GaMg<sub>2</sub>P<sub>4</sub>V (I-4, #82), (100) in-plane biaxial strain of +2%
functional: DFT-r2SCAN
mean atomic volume: 22 Å^3/atom

GePtSi (P-62m, #189), P = 3 GPa
functional: DFT-PBEsol
mean atomic volume: 15 Å^3/atom

orthorhombic S<sub>2</sub>Si
functional: PBE+D3(BJ)
mean atomic volume: 24 Å^3/atom
experiment: volume 24.96 Å³/atom (diffraction)

Mn2OTe (P-6m2)
functional: DFT-PBE
mean atomic volume: 17 Å^3/atom

Pb2SSe (R-3m), +3% uniaxial strain along [0001]
functional: DFT-PBE
mean atomic volume: 29 Å^3/atom

MoSSe (P-3m1, #164)
functional: GFN1-xTB (tight binding)
remark: doubtful: it relaxed to a cell whose proportions differ from the given one's by over 8%
mean atomic volume: 19 Å^3/atom

NaSn2As2 (R-3m)
functional: PET-OMAD-S (machine-learned potential)
mean atomic volume: 25 Å^3/atom
experiment: volume 25.55 Å³/atom (diffraction)

hexagonal WC (P-6m2)
functional: DFT-PBEsol
mean atomic volume: 10 Å^3/atom
experiment: volume 10.32 Å³/atom (diffraction)

O<sub>5</sub>SnW (Pmc2<sub>1</sub>, #26), ε_[001] = +1%, uniaxial
functional: r2SCAN+SOC
mean atomic volume: 16 Å^3/atom

GeSi<sub>5</sub> (C2/m, #12), (100) in-plane biaxial strain of +2.4%
functional: DFT-PBEsol
mean atomic volume: 21 Å^3/atom

Cd2SSe (R3m), R3m order with 38% unlike pairs
functional: SevenNet-l3i5 (machine-learned potential)
mean atomic volume: 28 Å^3/atom

CuO<sub>2</sub>Tl (P4/mmm, #123), P = 12 GPa, initial space group P4/mmm
functional: SevenNet-0 (machine-learned potential)
mean atomic volume: 12 Å^3/atom

Ba<sub>2</sub>O<sub>6</sub>SnTi (P4/mmm, #123), (001) in-plane biaxial strain of +0.5%
functional: DFT-PBEsol
mean atomic volume: 13 Å^3/atom

AlLuO<sub>3</sub> (R3c, #161), (0001) in-plane biaxial strain of -0.8%
functional: DFT-PBEsol
mean atomic volume: 10 Å^3/atom

L11 CuNi
functional: EAM (force field)
mean atomic volume: 11 Å^3/atom

AlGa<sub>2</sub>InO<sub>6</sub> (Cm, #8), ε_[001] = +2%, uniaxial
functional: MACE-MPA-0 (machine-learned potential)
mean atomic volume: 12 Å^3/atom